Q: What does HSE06 hybrid DFT give for Sc<sub>2</sub>ZnVO<sub>6</sub> in P1?
A: The computed widest gap near the Fermi level is 2.863 eV, the computed gap between filled and empty levels is 2.863 eV and the largest spin moment on one atom is 0.803 μB.

Task: estimate the GAM result for a Ca<sub>Ba</sub> center in Ba<sub>2</sub>ZnSn in Fm-3m (1 in 16).
Answer: substitution energy 0.05 eV

Task: estimate the r2SCAN meta-GGA result for a BaAu<sub>2</sub>InSn(110) slab in P4/nmm (9.8 Å film).
Answer: density of states within about 0.2 eV of the Fermi level 0.431 states/eV per atom

Q: What does PBEsol+U give for Ta substituting for Pu in SrPuO4 in R-3m (1 in 4) (remark: doubtful)?
A: The density of states within about 0.4 eV of the Fermi level is 0.081 states/eV per atom and the spin polarisation near the Fermi level is 69.39 %.

Q: What does r2SCAN meta-GGA give for Co substituting for Ge in Y5Ge3 in P63/mcm (16.7% Co)?
A: The density of states within about 0.4 eV of the Fermi level is 0.631 states/eV per atom.

Q: What does r2SCAN meta-GGA give for Ni4Bi2Sb2AsP3 in P1?
A: The density is 8.326 g/cm³, the mean distance to the nearest neighbour is 2.413 Å, the lattice constant a is 5.960 Å, the lattice constant b is 5.964 Å, the lattice constant c is 5.974 Å and the mean distance from As to its 3 nearest neighbours is 2.377 Å.

Task: estimate the PET-OMat-S (machine-learned potential) result for Pd<sub>3</sub>CuZn in Cmcm.
Answer: energy of formation -0.33 eV per atom

Q: What does r²SCAN+SOC give for a Te<sub>S</sub> center (site 2 of 4) in a sheet of TaMo<sub>3</sub>S<sub>4</sub>Se<sub>4</sub> (1 in 12)?
A: The density of states within about 0.4 eV of the Fermi level is 0.313 states/eV per atom.

Task: estimate the r2SCAN meta-GGA result for a HgZnSSe(010) slab in Pm (18.1 Å film).
Answer: electron affinity 4.57 eV

Task: estimate the AM05 result for La<sub>3</sub>RhPt<sub>2</sub>In<sub>3</sub> in P31m.
Answer: density of states within about 0.4 eV of the Fermi level 0.717 states/eV per atom

Q: What does optB88-vdW give for a V<sub>Si</sub> (q = 0) center (next to 3 C and 1 Ge) in Si<sub>4</sub>C<sub>3</sub>Ge in Pmn2<sub>1</sub> (32-atom cell)?
A: The density of states within about 0.4 eV of the Fermi level is 0.103 states/eV per atom.

Task: estimate the WC result for a neutral Ge vacancy in Nb2BGe in P63/mmc (32-atom cell, from the pure elements) (remark: doubtful: it includes the strain energy of another functional's geometry).
Answer: defect formation energy 2.87 eV

Task: estimate the DFT-LDA result for a SrCu<sub>2</sub>Sn(11-20) slab in P6<sub>3</sub>/mmc (8.8 Å film).
Answer: density of states within about 0.2 eV of the Fermi level 0.453 states/eV per atom

Q: What does r²SCAN+D4 give for a Mg<sub>3</sub>SSe<sub>2</sub>(001) slab in Immm (11.4 Å film)?
A: The surface energy is 0.86 J/m².

Task: estimate the mBEEF result for MoCoGa in F-43m (remark: doubtful: the gap is so narrow that the bands may be crossed or inverted).
Answer: computed band gap 0.05 eV

Q: What does r2SCAN meta-GGA give for a S<sub>P</sub> center (site 1 of 3) in In<sub>3</sub>P<sub>2</sub>As in P1 (1 in 12)?
A: The lattice constant a is 5.995 Å, the lattice constant b is 7.336 Å, the lattice constant c is 8.475 Å, the mean distance from the doped site to its 4 nearest neighbours is 2.663 Å and the change in volume per atom is 1.077 %.

Task: estimate the r2SCAN meta-GGA result for a CuNbO<sub>3</sub>(010) slab in P-1 (4.5 Å film).
Answer: electron affinity 4.28 eV

Q: What does TM give for a GaAl<sub>3</sub>P<sub>3</sub>As(11-20) slab in P3m1 (3.9 Å film)?
A: The computed smallest direct gap is 2.308 eV.

Task: estimate the DFT (PBEsol) result for a Pd<sub>2</sub>Au<sub>3</sub>Sn<sub>2</sub>(100) slab in C2/m (9.2 Å film).
Answer: work function 4.68 eV

Task: estimate the evGW0@r²SCAN result for a neutral As vacancy in Cs2AsTe3 in P21/c (24-atom cell) (remark: doubtful).
Answer: computed widest gap near the Fermi level 1.231 eV

Q: What does DFT-LDA give for a Ti<sub>2</sub>RuCoSi<sub>2</sub>(100) slab in Pmn2<sub>1</sub> (7.6 Å film)?
A: The computed band gap is 0.00 eV.

Task: estimate the LDA+U result for a V<sub>O</sub> (q = 0) center (next to 2 H) in H<sub>2</sub>NiSeO<sub>5</sub> in C2/c (36-atom cell).
Answer: net spin moment of the cell 8 μB and largest spin moment on one atom 1.708 μB

Q: What does r2SCAN meta-GGA give for the (110) surface of ScZr2Fe in Pnma (7.7 Å film)?
A: The mean distance to the nearest neighbour is 2.429 Å, the distance between the film's outermost nuclei is 6.761 Å and the shortest distance between two atoms is 2.223 Å.

Task: estimate the r2SCAN meta-GGA result for Mg<sub>2</sub>CdZnO<sub>4</sub> in Cm.
Answer: mean electron mass 0.26 electron masses

Q: What does r²SCAN+D4 give for a V<sub>Cl</sub> (q = 0) center in PbFCl-type calcium hydride chloride (48-atom cell)?
A: The net spin moment of the cell is 1 μB and the largest spin moment on one atom is 0.030 μB.

Task: estimate the DFT-LDA result for the (11-20) surface of Y4CuZn2Ga in R-3m (4.9 Å film).
Answer: computed band gap 0.00 eV

Task: estimate the HSE06 hybrid DFT result for a Sb<sub>Ge</sub> center in LaZn<sub>2</sub>GaGe in Cmme (1 in 6).
Answer: density of states within about 0.4 eV of the Fermi level 0.239 states/eV per atom

Q: What does r2SCAN meta-GGA give for a Ni<sub>Co</sub> center in ScZrRuCo in F-43m (1 in 8)?
A: The density of states within about 0.4 eV of the Fermi level is 0.399 states/eV per atom, the spin polarisation near the Fermi level is 18.41 %, the net spin moment of the cell is 4.139 μB and the largest spin moment on one atom is 1.300 μB.

Task: estimate the r2SCAN meta-GGA result for a Sr<sub>K</sub> center (8-fold site) in K<sub>3</sub>ZnF<sub>6</sub> in I4/m (1 in 9).
Answer: substitution energy -5.88 eV

Task: estimate the DFT (PBEsol) result for a Tl<sub>4</sub>SSe(010) slab in C2/m (6.5 Å film).
Answer: surface energy 0.24 J/m²

Task: estimate the PET-OMAD-S+D3(BJ) (machine-learned potential) result for a Ge<sub>Si</sub> center in Bi<sub>2</sub>Si<sub>2</sub>O<sub>7</sub> in C2/m (1 in 6).
Answer: substitution energy 3.49 eV

Experiment gives CaNb2O6 (Pbcn) a volume of 12.41 Å³/atom (diffraction).
Task: estimate the MACE-MPA-0 (machine-learned potential) result for calcium metaniobate in P-31m.
Answer: volume 13.9 Å³ per atom